DFT results

1. Ga5Sb3Se3 [Pmm2, no. 25]: PBE0 calculated smallest direct gap 1.396 eV
2. B3 ZnO: r2SCAN lattice constant a 4.563 Å, density 5.690 g/cm³, mean distance to the nearest neighbour 1.976 Å, mean distance from Zn to its 4 nearest neighbours 1.976 Å; vs measured: a = 4.463 Å (zinc blende); ZnO (zincite, P63mc): density = 5.68 g/cm³ (specific gravity)
3. half-Heusler TiRhSb [F-43m]: PBEsol calculated band gap 0.75 eV
4. TaNiGa [F-43m], -1% biaxial strain in the (001) plane: HSE06 volume 15.2 Å³/atom
5. Y2ZnNiB2N2 [P-4m2]: MACE-MPA-0 (machine-learned potential) volume 12.0 Å³/atom
6. Ga2AlZn3Y6 [Immm, no. 71], +3.6% uniaxial strain along [001], other dimensions held: PET-OMat-S (machine-learned potential) energy relative to the unstrained cell 10.59 meV/atom, uniaxial stress, positive in tension 3.938 GPa
7. α-GaAgO2, +1.5% shear strain between [11-20] and [0001]: PBEsol lowest optical phonon at the zone centre (negative if imaginary) 83.55 cm⁻¹
8. NiRh2Zr [P4/mmm, no. 123]: PBEsol lowest optical phonon at the zone centre (negative if imaginary) 156.5 cm⁻¹
9. Ta3TiVN5 [P3m1]: MACE-MPA-0 (machine-learned potential) shear modulus (Hill average) 116.9 GPa, Young's modulus (Hill average) 310.7 GPa, elastic constant C11 562.1 GPa, elastic constant C12 211.2 GPa, elastic constant C13 138.7 GPa, elastic constant C33 624.8 GPa
10. Ga3AlSiO8 [Cm, no. 8]: r2SCAN (remark: doubtful) hole mass (harmonic mean over directions) 4.043 m_e
11. B1 ScS: PBEsol volume 17.0 Å³/atom; vs measured: volume = 17.23 Å³/atom (diffraction)
12. InSc3Cd2O8 [R-3m, no. 166], -1.2% biaxial strain in the (0001) plane: SevenNet-0 (machine-learned potential) energy relative to the unstrained cell 2.725 meV/atom, mean in-plane stress, positive in tension -2.690 GPa
13. AcSr2NaTe4 [P2/m, no. 10]: LDA energy of formation -1.55 eV/atom
14. FeSeS [Pmn2_1, no. 31], +1.5% shear strain between [010] and [001]: RS-DDH calculated band gap 1.19 eV
15. V2SrO6 [C2/m, no. 12], at 4 GPa: HSE06 calculated band gap 3.83 eV
16. ordered Sn0.375Si0.125Ge0.5 [Cm, no. 8]: r2SCAN lattice constant a 14.13 Å, lattice constant b 4.221 Å, lattice constant c 7.347 Å, density 5.190 g/cm³, mean distance to the nearest neighbour 2.531 Å, β of the conventional cell 99.92 °